## TiVGe (#139)
r²SCAN results
enthalpy of formation: -0.64 eV atom⁻¹

## Sc2Hf5ZrN8 (#139), -2% biaxial strain in the (110) plane
r²SCAN results
strain perpendicular to the (110) plane: 0.820 %

## Ni3Te2 (Cmcm)
PET-OMAD-S (machine-learned potential) results
atomic volume: 16.1 Å³/atom
lab value: Ni3Te2 (P21/m): volume 17.41 Å³/atom (diffraction)

## Sn4GeTe5 (#166)
r²SCAN results
elastic stiffness c44: 49.96 GPa
Poisson's ratio (Voigt–Reuss–Hill average): 0.209
polycrystalline longitudinal sound velocity: 3.753 km/s
transverse acoustic velocity v_T in polycrystalline form: 2.277 km/s
θ_D^el: 238.2 K
lab value: Sn0.8Ge0.2Te (alloy, NaCl type, Fm-3m): Debye temperature 130 K (powder, effective value for Sn atoms, cubic phase, p-type, Mössbauer recoilless fraction)

## Hf2Al2C3 (#12), on the lattice of Hf2V2C3
r²SCAN results
D(E) averaged from about 0.2 eV below to about 0.2 eV above E_F: 0.235 states/eV per atom

## MgZr4Co5 (P4/mmm)
SevenNet-0 (machine-learned potential) results
atomic volume: 16.3 Å³/atom

## La4IrO7 (#12), at 6 GPa
vdW-DF-cx results
atomic volume: 14.6 Å³/atom

## Ta2W3Ru4 (#164)
HISS results
D(E) averaged from about 0.2 eV below to about 0.2 eV above E_F: 0.466 states/eV per atom